Computed values

| crystal | space group | system | expt. | method | result |
|---|---|---|---|---|---|
| wolframite-type MgWO4 | P2/c | - | a = 4.689, b = 5.675, c = 4.928 Å (wolframite, powder x-ray diffraction, on the paper's own axes), density = 6.89 g/cm³ | DFT-PBE | lattice constant a 4.737 Å; lattice constant b 5.757 Å; lattice constant c 4.970 Å; density 6.668 g/cm³; mean distance to the nearest neighbour 1.887 Å; β of the conventional cell 90.65 ° |
| LiO4Br | - | two-dimensional structure | - | DFT-PBEsol | lattice constant a 4.408 Å; height between the outermost atoms 1.902 Å |
| PbCdSTe | R3m | As substituting for Te, 25% As | - | DFT (r2SCAN) | lattice constant a 4.191 Å; lattice constant c 20.90 Å; mean distance from the doped site to its 6 nearest neighbours 2.985 Å; change in volume per atom -2.445 % |
| WTaTe4 | #187 | - | - | rev-vdW-DF2 | lattice constant a 3.605 Å; lattice constant c 13.96 Å |
| Li6SbBi | #166 | tin substituting for bismuth, in-plane biaxial strain of -0.5%, (0001) orientation (pseudocubic {111}), 1-in-4 substitution | - | DFT-PBEsol | lattice constant a 4.621 Å; lattice constant c 22.88 Å; mean distance from the doped site to its 8 nearest neighbours 2.825 Å; change in volume per atom 0.182 % |
| ordered GaSe0.25S0.75 | #156 | arsenic substituting for sulfur (site 2 of 3), 1/12 substitution | - | PBE+D3(BJ) | lattice constant a 3.684 Å; lattice constant c 15.35 Å; mean distance from the doped site to its 3 nearest neighbours 2.408 Å; change in volume per atom 0.270 % |
| Ge5Si9 | #160 | phosphorus substituting for germanium (site 5 of 5), 1/15 substitution | - | DFT-PBEsol | lattice constant a 3.894 Å; lattice constant c 66.46 Å; mean distance from the doped site to its 4 nearest neighbours 2.381 Å; change in volume per atom -0.591 % |
| Ta2Ga3 | #83 | cadmium substituting for gallium (next to 4 Ga and 8 Ta), 1/18 substitution | - | DFT-PBE | lattice constant a 6.351 Å; lattice constant c 4.140 Å; mean distance from the doped site to its 12 nearest neighbours 2.920 Å; change in volume per atom 0.784 % |